Simulation summary

| crystal | symmetry | system | lab value | functional | remark | largest on-site spin moment [Bohr magnetons] |
|---|---|---|---|---|---|---|
| MnN4H8Cl2 | C2/m | - | - | r²SCAN+rVV10 | - | 4.428 |
| MoO2 | Fm-3m | (111) surface, 8.5 Å film | - | HISS | - | 1.442 |
| Ni<sub>2</sub>PtF<sub>8</sub> | - | film with its surfaces parallel to the (001) planes, about 8 Å thick (on the ordered crystal's own axes) | - | EV93 | not the ground state | 1.682 |
| Ag<sub>2</sub>Cr<sub>2</sub>SiS<sub>6</sub> | #12 | - | - | DFT-HSE06 | not the ground state | 3.016 |
| LiNbO3-type LiUO<sub>3</sub> | - | (11-20) slab, 10.8 Å film | - | DFT-PBEsol | - | 0.863 |
| O3-CoO<sub>2</sub> | - | two-dimensional (2D) nanosheet, 1 layer | - | HSE06+D3(BJ) | - | 1.083 |
| GdNbO4 | I41/amd | - | - | N12-SX | - | 6.835 |
| CsRbHgTe | #216 | Sb<sub>Te</sub> center, 1 in 8 | - | DFT (LDA) | doubtful: differences from other cells or methods may come from unequal k-meshes, smearings or other settings | 0.850 |
| Tl<sub>2</sub>Pb<sub>2</sub>Se<sub>3</sub> | #2 | In<sub>Pb</sub> center, 1 in 8 | - | DFT-r2SCAN | - | 0.209 |
| YScO<sub>3</sub> | #62 | Nb<sub>Y</sub> center, 25% Nb | - | DFT-r2SCAN | doubtful: two programs disagree under PBEsol | 1.133 |
| GdNiO<sub>3</sub> | #62 | N<sub>O</sub> center (4-fold site), 1 in 24 | - | DFT-HSE06 | - | 6.936 |
| CaFeGe2O6 | C2/c | (001) surface, 10.4 Å film | - | DFT-r2SCAN | - | 3.514 |
| ScInCrF<sub>6</sub> | #5 | (100) slab, 11.6 Å film | - | r²SCAN+rVV10 | - | 3.240 |
| BaYb<sub>2</sub>NiO<sub>5</sub> | - | film with its surfaces parallel to the (100) planes, about 7 Å thick | - | DFT-r2SCAN | 4f moments left out | 1.631 |
| LaYMo<sub>2</sub>O<sub>8</sub> | #119 | - | - | HISS | - | 0.547 |
| CrAs<sub>2</sub> | #36 | (110) slab, 8.8 Å film | - | BLYP | - | 2.847 |
| TiV<sub>2</sub>Se<sub>6</sub> | #12 | - | - | HISS | doubtful: the cells may be in different spin or electronic states, so their differences needn't come from the stated change | 1.776 |
| BaSb | #189 | neutral V<sub>Ba</sub> center (site 2 of 2), 36-atom cell | - | DFT-HSE06 | - | 0.226 |
| Fe<sub>2</sub>P<sub>2</sub>O<sub>7</sub> | - | film with its surfaces parallel to the (010) planes, about 12 Å thick, with Cr for the outermost Fe | - | DFT-r2SCAN | - | 3.494 |
| FePtO<sub>3</sub> | #65 | - | - | DFT-HSE06 | - | 3.716 |
| FeGaAl | #107 | (110) slab, 10.7 Å film | - | DFT-PBEsol | - | 1.687 |
| SrLaCoH<sub>6</sub> | #216 | (110) slab, 7.7 Å film | - | HISS | - | 1.457 |
| GdLuO3 | Pnma | - | - | DFT-PBEsol | - | 6.847 |
| VPt<sub>2</sub>SSe<sub>5</sub> | #8 | two-dimensional (2D) nanosheet, 2 layers | - | DFT (LDA) | - | 1.147 |
| double perovskite MgLa<sub>2</sub>RhO<sub>6</sub> | - | (010) slab, 5.6 Å film | - | DFT-HSE06 | - | 0.577 |
| Rb<sub>4</sub>IrO<sub>4</sub> | #87 | (100) slab, 4.1 Å film | - | DFT-PBEsol | not the ground state | 1.150 |
| Cd<sub>3</sub>ZnS<sub>4</sub> | #6 | neutral V<sub>Cd</sub> center (site 2 of 6), 32-atom cell | - | CAM-B3LYP | - | 0.395 |
| FrCoBr<sub>3</sub> | #194 | - | - | BEEF-vdW | - | 2.440 |
| InSnVBr<sub>6</sub> | #149 | - | - | HLE17 | - | 2.554 |
| LiCrSe<sub>2</sub> | #164 | - | - | MS0 | - | 2.998 |
| KFeO<sub>2</sub> | #122 | - | KFeO2 (Pbca): ordered moment = 3.91 μB (for Fe, neutron powder diffraction) | DFT-PBEsol | - | 3.237 |
| GdVO4 | I41/amd | - | - | BEEF-vdW | - | 6.759 |